| crystal | symmetry | system | theory | remark | result | lab value |
|---|---|---|---|---|---|---|
| CrSi2 | P6422 | +2.4% uniaxial strain along [0001], other dimensions held | hybrid DFT (HSE06) | - | calculated band gap 1.4 eV | unstrained CrSi2 (P6222): band gap 0.3 eV (approximate value) |
| rhombohedral GeBi2SeTe3 | R3m, no. 160 | - | hybrid DFT (HSE06) | doubtful: the step to a band edge, which was taken from another method's bands, may not hold here | calculated smallest direct gap 0.397 eV | - |
| Be2CuZnAl2 | Pm | - | PET-OMat-S (machine-learned potential) | without LO-TO splitting | top optical phonon 588 cm-1 | - |
| rhombohedral GaAlPSb | R3m, no. 160 | under biaxial strain of -3% in the (10-10) plane | PET-OMat-S (machine-learned potential) | - | lowest optical phonon at the zone centre (negative if imaginary) 55.94 cm⁻¹ | - |
| orthorhombic NaCaAsO4 | Pnma, no. 62 | - | SevenNet-0 (machine-learned potential) | - | volume 15 Å³/atom | volume 14.32 Å³/atom (173 K, diffraction) |
| MoSe2 (molybdenum diselenide) | - | two-dimensional structure, with the lattice vectors of NbSe2 | rev-vdW-DF2 | - | ionization energy 5.5 eV | - |
| LaSbSc2O6 | R32 | at 8 GPa | DFT (r2SCAN) | - | hole mass (harmonic mean over directions) 1.274 m_e | - |
| trigonal Mg3ZnO4 | P3m1, no. 156 | - | PBE0 | - | calculated smallest direct gap 4.662 eV | - |
| V2O5 | C2/c | on the lattice of Nb2O5 | mBJ | - | calculated band gap 2.9 eV | unstrained V2O5 (orthorhombic Pmmn): optical gap 2.08 eV (powder, 300 K, UV-vis diffuse reflectance) |
| monoclinic CuInCl4 | P2/m, no. 10 | - | DFT (LDA) | - | calculated band gap 0.4 eV | - |
| hexagonal HfMoN2 | P-6m2, no. 187 | - | DFT-PBE | - | density 11.54 g/cm³; mean distance to the nearest neighbour 2.202 Å; lattice constant a 3.006 Å; lattice constant c 5.563 Å; mean distance from the Mo site to its 6 nearest neighbours 2.180 Å | - |
| tetragonal Sr2HfZrO6 | P4/mmm, no. 123 | at p = 10 GPa | DFT-PBEsol | - | lattice constant a 4.043 Å; lattice constant c 8.088 Å; density 6.794 g/cm³; mean distance to the nearest neighbour 2.184 Å; shortest distance from Hf to its first shell of neighbours 2.010 Å; longest distance from Hf to its first shell of neighbours 2.022 Å | - |
| trigonal GaAl2 | P-3m1, no. 164 | under biaxial strain of +2.4% in the (0001) plane | DFT-PBEsol | doubtful: the k-mesh, or the interpolation on it, may be too coarse; without LO-TO splitting | top optical phonon 280 cm-1 | - |
| Cu2ZnSiO4 | P-3m1 | - | DFT-PBE | - | volume 11 Å³/atom | - |
| tetragonal NiCuAl4 | P4/mmm, no. 123 | - | SevenNet-l3i5 (machine-learned potential) | - | volume 16 Å³/atom | - |
| BaI2 | P-62m | - | PBE0@PBE | - | calculated band gap 4.6 eV | - |